Task: estimate the r2SCAN+D3(BJ)-ATM result for In2Sb2Te5S in Cm.
Answer: density of states within about 0.4 eV of the Fermi level 0.133 states/eV per atom and energy of mixing from InSbS3 and InSbTe3 in the P3m1 structure 7.199 meV/atom

Task: estimate the TM result for a neutral Y vacancy (12-fold site) in Y5AgCu2 in I4/mcm (32-atom cell).
Answer: density of states within about 0.4 eV of the Fermi level 1.225 states/eV per atom

Task: estimate the HISS result for the point defect Fe_Ni in intermetallic Sc₃Ru₂Ni in #123 (on 1 of 4 sublattice sites).
Answer: density of states within about 0.4 eV of the Fermi level 0.364 states/eV per atom, spin polarisation near the Fermi level -3.52 %, net spin moment of the cell 2.326 μB and largest spin moment on one atom 3.134 μB

Task: estimate the BLYP result for MgIn₂VO₆ (magnesium indium vanadium oxide) in #146.
Answer: density of states within about 0.4 eV of the Fermi level 0.342 states/eV per atom, spin polarisation near the Fermi level 97.65 % and largest spin moment on one atom 0.951 μB

Q: What does HISS give for the point defect Sb_Si (site 2 of 2) in Ti₅Si₄ (titanium silicide) in #92 (on 1 of 16 sublattice sites)?
A: The density of states within about 0.4 eV of the Fermi level is 0.395 states/eV per atom.

Q: What does r²SCAN give for the point defect Sc_Hf (site 2 of 2) in intermetallic Hf₃TaRu₄ in #123 (on 1 of 12 sublattice sites)?
A: The density of states within about 0.4 eV of the Fermi level is 0.497 states/eV per atom.

Q: What does GGA-PBEsol give for Ag substituting for Pd (5-fold site) in Sr2Pd3AlSi4 in C222 (1 in 9)?
A: The density of states within about 0.4 eV of the Fermi level is 0.373 states/eV per atom.

Q: What does HSE give for Si substituting for Ge in LaYGeSe in R3m (1 in 7) (remark: doubtful: the average over energy may be far from the value at the Fermi level itself, and can even change the other way)?
A: The density of states within about 0.4 eV of the Fermi level is 0.189 states/eV per atom.

Q: What does r²SCAN give for Pb substituting for Sn (site 1 of 2) in Mg2Sn5 in P4/mbm (10% Pb) (remark: doubtful)?
A: The density of states within about 0.4 eV of the Fermi level is 0.419 states/eV per atom.

Task: estimate the GGA-PBEsol result for the point defect Re_Pt in intermetallic Pt₃In₂ in #194 (on 1 of 24 sublattice sites).
Answer: density of states within about 0.4 eV of the Fermi level 0.317 states/eV per atom

Q: What does SOGGA give for the point defect O_N in Ba₂RhBiN (barium rhodium bismuth nitride) in #123 (on 1 of 6 sublattice sites)?
A: The density of states within about 0.4 eV of the Fermi level is 0.457 states/eV per atom.

Q: What does GGA-PBEsol give for Ga₆CaBaSiGe in #38?
A: The density of states within about 0.4 eV of the Fermi level is 0.273 states/eV per atom and the energy of mixing from Ba2Ga6SiGe and Ca2Ga6SiGe in the Amm2 structure is 6.203 meV/atom.

Q: What does GGA-PBEsol give for intermetallic Ti₆CoRu₇Al₂ in #5?
A: The density of states within about 0.4 eV of the Fermi level is 0.309 states/eV per atom, the shear modulus (Hill average) is 115.1 GPa, the Young's modulus (Hill average) is 295.4 GPa, the highest zone-centre vibration of the computed cell is 400.3 cm⁻¹, the energy of mixing from Ti3Ru4Al and Ti3Co4Al in the I4/mmm structure is -10.06 meV/atom and the Poisson's ratio (Hill average) is 0.284.

Task: estimate the r²SCAN result for a neutral Mn vacancy (next to 1 Mn, 7 Ru and 6 V) in V2Mn3Ru3 in R3m (32-atom cell) (remark: doubtful).
Answer: density of states within about 0.4 eV of the Fermi level 0.821 states/eV per atom, spin polarisation near the Fermi level 7.17 %, net spin moment of the cell 38.2 μB and largest spin moment on one atom 3.770 μB

Q: What does BEEF-vdW give for intermetallic MnFe₂Co₂ in #2?
A: The density of states within about 0.4 eV of the Fermi level is 0.989 states/eV per atom, the spin polarisation near the Fermi level is 7.36 % and the largest spin moment on one atom is 2.550 μB.

Task: estimate the GGA-PBEsol result for L21 AlFeCo₂.
Answer: density of states within about 0.4 eV of the Fermi level 0.442 states/eV per atom, spin polarisation near the Fermi level -3.04 % and largest spin moment on one atom 2.738 μB
Experimentally, CoFe0.5Al0.5 (Pm-3m) has an ordered moment of 2.68 μB (film, 10 nm, for Fe, 300 K, XMCD sum rules).

Task: estimate the GGA-PBEsol result for the point defect V_Ba (q = 0) (14-fold site) in Ba₅Sb₃ (barium antimonide) in #193 (supercell of 32 atoms).
Answer: density of states within about 0.4 eV of the Fermi level 0.441 states/eV per atom

Q: What does r2SCAN+rVV10 give for the point defect V_Si (q = 0) in CoAlSi (cobalt aluminum silicide) in #11 (supercell of 36 atoms) (remark: doubtful: the average over energy may be far from the value at the Fermi level itself, and can even change the other way)?
A: The density of states within about 0.4 eV of the Fermi level is 0.384 states/eV per atom.

Task: estimate the r2SCAN+SOC result for SrRh₂As₂ (strontium rhodium arsenide) in #14.
Answer: density of states within about 0.4 eV of the Fermi level 0.397 states/eV per atom

Task: estimate the r²SCAN result for intermetallic BaCu₂Al₃ in #63.
Answer: density of states within about 0.4 eV of the Fermi level 0.262 states/eV per atom

Q: What does GGA-PBEsol give for Sr substituting for Ba in Ba2IrPt3Ge4 in P-4m2 (1 in 8)?
A: The density of states within about 0.4 eV of the Fermi level is 0.542 states/eV per atom.

Q: What does r²SCAN give for the point defect Ti_Bi (q = 0) in BiTi₄N₂S in #187 (supercell of 32 atoms)?
A: The density of states within about 0.4 eV of the Fermi level is 0.534 states/eV per atom.

Task: estimate the OFR2 result for Sb substituting for Sn (site 2 of 4) in Si6CSn4Ge in P1 (1 in 12).
Answer: density of states within about 0.4 eV of the Fermi level 0.169 states/eV per atom

Task: estimate the DFT-LDA result for the point defect C_N in Ti₆N (titanium nitride) in #162 (on 1 of 4 sublattice sites).
Answer: density of states within about 0.4 eV of the Fermi level 1.028 states/eV per atom

Task: estimate the r2SCAN+SOC result for the point defect As_N (next to 1 Mo and 5 Ta) in Ta₃MoN₄ (tantalum molybdenum nitride) in #10 (on 1 of 16 sublattice sites).
Answer: density of states within about 0.4 eV of the Fermi level 0.323 states/eV per atom

Q: What does AM05 give for the point defect La_Sc (14-fold site) in Sc₃CAs in #63 (with 5.56% lanthanum)?
A: The density of states within about 0.4 eV of the Fermi level is 0.775 states/eV per atom.

Task: estimate the GGA-PBEsol result for the point defect Mo_Ni (q = 0) in SrMoNiP₂ (strontium molybdenum nickel phosphide) in #119 (supercell of 25 atoms).
Answer: density of states within about 0.4 eV of the Fermi level 0.568 states/eV per atom

Task: estimate the HSE result for As substituting for Ge in Ta6AlGe in Pm-3 (1 in 4).
Answer: density of states within about 0.4 eV of the Fermi level 0.851 states/eV per atom

Q: What does AM05 give for RuNiSi (ruthenium nickel silicide) in #156?
A: The density of states within about 0.4 eV of the Fermi level is 0.615 states/eV per atom.

Task: estimate the HISS result for Pd substituting for Rh in Sr6Rh2Ag in P-31m (16.7% Pd).
Answer: density of states within about 0.4 eV of the Fermi level 0.491 states/eV per atom

Q: What does r2SCAN+SOC give for intermetallic Ti₂Ga in #63?
A: The density of states within about 0.4 eV of the Fermi level is 0.935 states/eV per atom.

Q: What does r²SCAN give for the point defect B_N (site 2 of 3) in Ti₂W₃N₅ (titanium tungsten nitride) in #187 (on 1 of 20 sublattice sites)?
A: The density of states within about 0.4 eV of the Fermi level is 0.247 states/eV per atom.